DFT results

DFT-PBEsol gives Pb10ZnCdTe12 [C2/m, No. 12] (remark: doubtful: the gap is so narrow that the bands may be crossed or inverted) a calculated band gap of 0.12 eV. PBE+D3 gives Cl substituting for O (site 3 of 8) in SnSiO4 [P21] (1 in 16) (remark: doubtful: it includes the strain energy of another functional's geometry) a substitution energy of 3.59 eV. WC gives an atomically thin sheet of Ge2SSe [P2_1/m, No. 11] (4L) an electron affinity of 3.73 eV. DFT-PBE predicts that Co substituting for Fe (Co_Fe) in CrFeO3 [R-3, No. 148] (1 out of 8) has a substitution energy of 0.84 eV. PBE+D3(BJ) predicts that an atomically thin sheet of SbVN2Cl2 [R3m, No. 160] (2L) has a density of states within about 0.2 eV of the Fermi level of 0.397 states/eV per atom, a spin polarisation near the Fermi level of 21.46 % and a largest spin moment on one atom of 0.408 μB. DFT-PBEsol gives the (11-20) Mg4SSe3 surface [P-6m2, No. 187] (6.7 Å thin film) a surface energy of 0.47 J/m². SevenNet-l3i5 (machine-learned potential) gives Sn substituting for Hf (Sn_Hf) in Hf2TiN3 [I4/mmm, No. 139] (1 out of 10) a substitution energy of 5.98 eV. DFT-HSE06 predicts that the (110) BaSrBiCl surface [P4/mmm, No. 123] (13.2 Å thin film) has an ionization potential of 3.58 eV. DFT-PBE gives PbCdSSe [R3m, No. 160] a volume of 29.6 Å³ per atom. DFT-r2SCAN predicts that the (001) Sc2AlN3 surface [I4/mmm, No. 139] (13.1 Å thin film) has an electron affinity of 2.67 eV. DFT-PBE predicts that the (110) surface of chalcopyrite MgSnAs2 [I-42d] (6.5 Å film) has an ionization potential of 5.09 eV. RPBE gives the (10-10) wurtzite indium monoarsenide surface [P6_3mc, No. 186] (15.1 Å thin film) an electron affinity of 4.41 eV. In the lab, InAs (F-43m) shows an electron affinity of 4.9 eV (300 K). r²SCAN+D3(BJ) gives W2V2S5Te3 [Cm, No. 8] a calculated band gap of 0.00 eV. DFT-PBEsol predicts that MgCd2ZnSe4 [I-4, No. 82] (remark: doubtful) has a static permittivity of 9.8. DFT-r2SCAN gives the (11-20) ZrTiN2 surface [R-3m, No. 166] (9.3 Å thin film) a mean distance to the nearest neighbour of 2.096 Å, a distance between the film's outermost nuclei of 7.699 Å and a shortest distance between two atoms of 1.986 Å. PBE+D3(BJ) gives brucite H2MgO2 a bulk modulus of 56 GPa. Experiment gives H2MgO2 (P-3m1) a bulk modulus of 39.6 GPa (brucite). rev-vdW-DF2 predicts that Sc3In2N5 [C2/m] (remark: doubtful: it includes the strain energy of another functional's geometry) has an energy of formation of -1.22 eV per atom. DFT-PBE gives NiPdGe2 [Pmn2_1, No. 31] a volume of 15.2 Å³ per atom. DFT (LDA) gives the (100) Ti2SiGe surface [Pmn2_1, No. 31] (3.7 Å thin film) a work function of 4.54 eV. DFT-PBEsol predicts that In4GaP5 [Imm2] (remark: without LO-TO splitting) has a top optical phonon of 350 cm⁻¹. PBE0 predicts that a neutral Te vacancy defect (Vac_Te) in Hg4TeS3 [P-43m, No. 215] (cell size N_atoms = 32) has a calculated widest gap near the Fermi level of 1.765 eV and a calculated gap between filled and empty levels of 1.765 eV. DFT-r2SCAN gives Hf3Zr3Si2O16 [F222, No. 22] (remark: doubtful) a hole mass (harmonic mean over directions) of 3.351 m_e. rev-vdW-DF2 predicts that BN [P-6m2] has a volume of 8.8 Å³ per atom. As measured, BN (F-43m) has a volume of 5.91 Å³/atom (diffraction). PBE+D3 predicts that the (11-20) Na6SbBi surface [P-6m2, No. 187] (10.9 Å thin film) has an electron affinity of 2.63 eV.